Computed values

| Formula | Symmetry | Case | Theory | Remark | Result | experimental value |
|---|---|---|---|---|---|---|
| B1 baria | - | (001) slab, thickness t = 8.4 Å | PBEsol | - | ionisation energy 3.15 eV | BaO (Fm-3m): ionisation energy 5 eV (photoemission threshold) |
| PtS2 (platinum disulphide) | P-3m1, #164 | 2D sheet, 4L | r²SCAN+rVV10 | - | calculated smallest direct gap 1.121 eV | - |
| Ta2NbC3 | Immm | (010) surface, 9.0 Å film | PBE | - | mean nearest-neighbor separation 2.138 Å; extent of the slab's atomic coordinates along the surface normal 6.821 Å; shortest interatomic distance 2.048 Å | - |
| Sc2TaNbN4O2 | Amm2 | - | r²SCAN+rVV10 | doubtful: it includes the strain energy of another functional's geometry | mixing enthalpy with respect to Cmmm ScNbN2O and Cmmm ScTaN2O -0.112 meV/atom | - |
| In3P2Sb | P3m1, #156 | - | PET-MAD-S 1.6 (machine-learned potential) | - | compression modulus 56 GPa | - |
| rock-salt scandium monoantimonide | Fm-3m, #225 | (001) slab, thickness t = 11.8 Å | PBEsol | - | N(E) within ~0.2 eV of EF 0.186 states/eV per atom | - |
| VNbTaN3 | P-6, #174 | sulfur replacing nitrogen, S doping level: 5.56% | r²SCAN+rVV10 | - | N(E) within ~0.4 eV of EF 0.257 states/eV per atom | - |
| HgCd4S5 | I-4m2, #119 | (100) slab, thickness t = 8.4 Å | LAK | - | calculated smallest direct gap 1.818 eV | - |
| PtNi | P-6m2, #187 | (11-20) slab, thickness t = 9.4 Å | PBEsol | - | N(E) within ~0.2 eV of EF 1.610 states/eV per atom; spin polarisation of the electronic states near the Fermi level -59.56 %; maximum site-projected spin moment 0.813 Bohr magnetons | - |
| matlockite-type SrFCl | - | - | LDA | - | CBM effective mass 0.58 m0 | - |
| BP | - | (110) film, about 10 Å thick, with Sb for the outermost P | PBEsol | - | vacuum work function 4.07 eV | - |
| RuSe2 (ruthenium diselenide) | Pnnm, #58 | - | PBE | - | formation energy per atom -0.41 eV atom⁻¹ | RuSe2 (Pa-3): formation enthalpy -160 kJ/mol, or -0.56 eV per atom (at 298 K, from decomposition pressures) |